{"compound": "Cd3SSe2", "space_group": "#164", "system": "substitutional P on the S site, 1 in 4", "method": "DFT-LDA", "substitution energy [eV]": 1.94}
{"compound": "rocksalt PbSe(001) surface", "space_group": "#225", "system": "12.2 Å film", "experiment": "bulk PbSe (Fm-3m): band gap = 0.27 eV (approximate)", "method": "DFT (PBE)", "calculated band gap Eg [eV]": 0.95}
{"compound": "HfZr2TiO8", "space_group": "#6", "system": "substitutional Si on the Ti site, 1 in 4", "method": "DFT (PBE)", "lattice parameter a [Å]": 5.649, "b [Å]": 3.415, "c [Å]": 6.468, "average nearest-neighbor distance at the 7-coordinate dopant site [Å]": 2.035, "per-atom volume change ΔV/V0 [%]": 2.485}
{"compound": "Ge5SiN8", "space_group": "#6", "system": "substitutional In on the Ge site (site 3 of 5), 20% In", "method": "DFT-LDA", "calculated largest energy gap near the Fermi level [eV]": 1.806, "calculated occupied-unoccupied gap [eV]": 0.000}
{"compound": "HfZrWMo3", "space_group": "#160", "system": "neutral Mo on the Hf site, 24-atom cell", "method": "r2SCAN meta-GGA", "near-Fermi-level density of states (DOS, window half-width ≈ 0.4 eV) [states/eV per atom]": 0.546}
{"compound": "Ge2SSe", "space_group": "#26", "method": "rev-vdW-DF2", "lattice parameter a [Å]": 3.787, "b [Å]": 4.357, "c [Å]": 10.82, "calculated density [g/cm3]": 4.767, "average nearest-neighbor distance ⟨dNN⟩ [Å]": 2.486, "average spacing between adjacent layers [Å]": 5.411}
{"compound": "HfZrTi4N6", "space_group": "#5", "method": "DFT (PBEsol)", "calculated density [g/cm3]": 7.441, "average nearest-neighbor distance ⟨dNN⟩ [Å]": 2.122, "lattice parameter a [Å]": 5.298, "b [Å]": 9.189, "c [Å]": 5.299, "conventional unit cell angle β [deg]": 109.4}
{"compound": "Mg3Zn3S5Se", "space_group": "#156", "system": "substitutional Ga on the Zn site (site 1 of 3), 1 in 12", "method": "PBE+rVV10L", "remark": "doubtful: it includes the strain energy of another functional's geometry", "substitution energy [eV]": 1.31}
{"compound": "Hf2ZrNb2S10", "space_group": "#8", "system": "two-dimensional (2D) nanosheet, 1 layer", "method": "r²SCAN+D3(BJ)", "formation enthalpy [eV/atom]": -1.52}
{"compound": "Sn3S2Se4", "system": "substitutional Bi on the Sn site (next to 3 S and 3 Se) in a sheet, 1 in 9", "method": "DFT (PBE)", "remark": "doubtful", "net magnetic moment of the simulation cell (spin only) [Bohr magnetons]": 0.500, "maximum spin magnetic moment on a single atom [Bohr magnetons]": 0.044}
{"compound": "HfSnO4(010) surface", "space_group": "#65", "system": "3.4 Å film", "method": "SevenNet-0 (machine-learned potential)", "γ_surf [J/m²]": 1.70}
{"compound": "CrB-type CaSi", "space_group": "Cmcm", "system": "(001) surface, 7.7 Å film", "method": "DFT (PBE)", "remark": "doubtful: it includes the strain energy of another functional's geometry", "γ_surf [J/m²]": 0.80}
{"compound": "CsCNS", "space_group": "#62", "experiment": "volume = 26.31 Å³/atom (diffraction)", "method": "r²SCAN+D3(BJ)-ATM", "mean atomic volume [Å^3/atom]": 26.1}
{"compound": "alpha-BeO(10-10) surface", "system": "14.0 Å film", "experiment": "bulk BeO (wurtzite, P63mc): band gap = 10.5 eV (approximate value)", "method": "HSE06@PBE", "calculated band gap Eg [eV]": 7.34}
{"compound": "TiMo(100) surface", "space_group": "#65", "system": "7.9 Å film", "method": "PBE+rVV10L", "near-Fermi-level density of states (DOS, window half-width ≈ 0.2 eV) [states/eV per atom]": 1.290}
{"compound": "η-AuSn4", "space_group": "#68", "experiment": "AuSn4 (η, Aea2): formation enthalpy = -38.7 kJ/mol (273 K)", "method": "rev-vdW-DF2", "remark": "doubtful: it includes the strain energy of another functional's geometry", "formation enthalpy [eV/atom]": -0.06}